Computed values

MACE-MPA-0 (machine-learned potential) run on TiIrCoAl (P4mm) finished: E_form = -0.74 eV/atom
DFT-HSE06 run on beta-TaNO(110) surface, 7.0 Å film finished: calculated min. direct gap = 3.073 eV; vs experiment: bulk TaNO (P21/c): smallest direct gap 2.67 eV (powder, optical)
HISS run on Ca3LaNi8 (R3m), neutral missing Ni atom (site 2 of 4), 36-atom cell finished: D(E) averaged from about 0.4 eV below to about 0.4 eV above E_F = 0.393 states/eV per atom
rev-vdW-DF2 run on PtTa2S6 (C2/m) finished: atomic volume = 19.3 Å³/atom
r2SCAN+D3(BJ) run on ThOPo (P4/nmm), 2D sheet, 1 layer finished: cleavage energy E_cl = 0.40 J m-2
r2SCAN+SOC run on Sc3Sb2Te(010) surface (C2/m), 12.3 Å film finished: vacuum work function = 4.00 eV
r2SCAN+rVV10 run on Mn12SiGe3 (Pm-3m) (remark: doubtful: the cells may be in different spin or electronic states, so their differences needn't come from the stated change) finished: atomic volume = 12.6 Å³/atom
WC run on β-CoAl, Al-site Mn, 12.5% Mn finished: D(E) averaged from about 0.4 eV below to about 0.4 eV above E_F = 0.512 states/eV per atom, DOS spin polarization near E_F = 38.17 %, net spin magnetization integrated over the cell = 4.883 Bohr magnetons, maximum site-projected spin moment = 2.917 Bohr magnetons
MACE-MPA-0 (machine-learned potential) run on Mg2NiCu (Fm-3m), (110) surface, 6.5 Å film finished: surface energy γ = 1.03 J m-2
r2SCAN+rVV10 run on face-centered cubic Pd(111) surface, 17.9 Å film finished: vacuum work function = 5.33 eV; vs experiment: work function 5.9 eV ((111) face)
DFT-HSE06 run on AgP2VS6, P-site Zn in a sheet, 1 in 4 (remark: not the ground state) finished: unit-cell parameter a = 6.037 Å, b-axis length = 10.86 Å, distance between the outermost atomic planes = 4.347 Å, average distance from the dopant site to its 4 nearest neighbors = 2.338 Å, relative change in area per atom = 2.054 %
DFT-r2SCAN run on TlHfS2F(010) surface (P21/m), 12.7 Å film finished: ionization potential = 5.86 eV